A (110) film of ZnNi (approximately 8 Å thick, with Pt on the outermost Zn sites) was studied in BLYP, where its magnetic moment equals 0.06 μB/atom.

The (001) face of Rh3Te4 in C2/m, #12 (17.8 Å thin film) was studied in AM05, where its work function equals 4.59 eV.

InGaAl2S6 in R3 was studied in r2SCAN+D4, where its transverse speed of sound in a polycrystal equals 3.427 km/s and its elastic Debye temperature equals 431.5 K.

Ti3ZrHf4S16 in P-3m1, #164 was studied in B3LYP, where its theoretical band gap equals 1.38 eV.

SnGeTe2 in Cm was studied in PBEsol, where its shortest distance between two atoms equals 2.870 Å.

Within SevenNet-0 (machine-learned potential), Zr3CN2 in P-3m1, #164 (remark: without LO-TO splitting) is found to have a highest zone-center phonon of 530 cm-1.

Within r2SCAN+rVV10, a sheet of TiHfS2Se2 in Pm, #6 (2-layer slab) is found to have an ionization potential of 5.68 eV.

Within PBE, the (111) surface of antifluorite Li2S in Fm-3m (16.5 Å film) is found to have an electron affinity of 1.05 eV.

Zinc substituting for aluminum (Zn_Al) in aluminium arsenide (12.5% Zn-doped) was studied in PBE, where its lattice constant a equals 5.732 Å, its mean distance from the doped site to its 4 nearest neighbours equals 2.470 Å and its change in volume per atom equals -0.229 %.

Within PBE, B substituting for Ge in Ge3C5 in P-43m (1 in 24) is found to have a substitution energy of -0.09 eV.

Within PBEsol, a neutral indium vacancy (V_In) in indium(III) arsenide (32 atoms/cell) is found to have a mean outward shift of the defect site's first shell of neighbours of -0.410 Å and a largest shift of a host atom of 0.410 Å.

A neutral cadmium vacancy (V_Cd) (site 2 of 2) in Zn2CdO3 in P3m1, #156 (36 atoms/cell) was studied in PBE, where its mean outward shift of the defect site's first shell of neighbours equals 0.071 Å and its largest shift of a host atom equals 0.240 Å.

A neutral cadmium antisite on the lead site (Cd_Pb) in CdPbBr4 in P2/m, #10 (24 atoms/cell) was studied in HSE06@PBE, where its theoretical widest gap near the Fermi level equals 3.465 eV and its theoretical gap between filled and empty levels equals 3.465 eV.

In the lab, ZnGeP2 (I-42d) shows a band gap of 2.0 eV (single crystal, absorption edge and electroreflectance). chalcopyrite-type ZGP was studied in LDA, where its theoretical widest gap near the Fermi level equals 1.019 eV and its theoretical gap between filled and empty levels equals 1.019 eV.

calcium hafnium sulfide in R32, #155 was studied in r²SCAN (remark: doubtful: it includes the strain energy of another functional's geometry), where its formation energy equals -2.01 eV/atom.

Within r²SCAN, the (11-20) surface of CdHgZn2S4 in P3m1 (3.9 Å film) is found to have an ionization potential of 6.34 eV.

Within HSE06@PBE, a sheet of BiSbSe2Te in R3m, #160 (number of layers: 1) is found to have an ionization potential of 5.81 eV.

ordered W0.5Mo1.5N in Imm2, #44 was studied in PBEsol, where its volume equals 11.9 Å³/atom.

Within HSE06, LiH2OBr in Cmcm, #63 is found to have a theoretical widest gap near the Fermi level of 5.937 eV and a theoretical gap between filled and empty levels of 5.937 eV.

Experiment gives WO3 (phase not stated) a work function of 6.7 eV (approximate, oxide layer formed on WSe2). The (11-20) face of hexagonal tungstic oxide in P6/mmm, #191 (12.4 Å thin film) was studied in PBEsol, where its work function equals 6.24 eV.

Experiment gives Ga0.75Al0.25As (alloy, F-43m) a band gap of 1.81 eV (film, 300 K, direct, reflectivity). Within PBE, ordered Ga0.75Al0.25As in P3m1, #156 is found to have a theoretical smallest direct gap of 0.406 eV.

A neutral silicon antisite on the germanium site (Si_Ge) in Mg2GeSiN4 in Pc, #7 (32 atoms/cell) was studied in PBE, where its theoretical widest gap near the Fermi level equals 3.696 eV and its theoretical gap between filled and empty levels equals 3.696 eV.

Tantalum substituting for hafnium (Ta_Hf) in ordered Hf0.5Ti0.5Si2 in F222, #22 (substituted fraction x = 1/6) was studied in PBEsol, where its lattice constant a equals 4.868 Å, its lattice constant b equals 8.339 Å, its lattice constant c equals 8.675 Å, its mean distance from the doped site to its 10 nearest neighbours equals 2.695 Å and its change in volume per atom equals -0.923 %.

Sc6Ga2AlInN10 in Amm2 was studied in PBEsol, where its formation energy equals -1.32 eV/atom.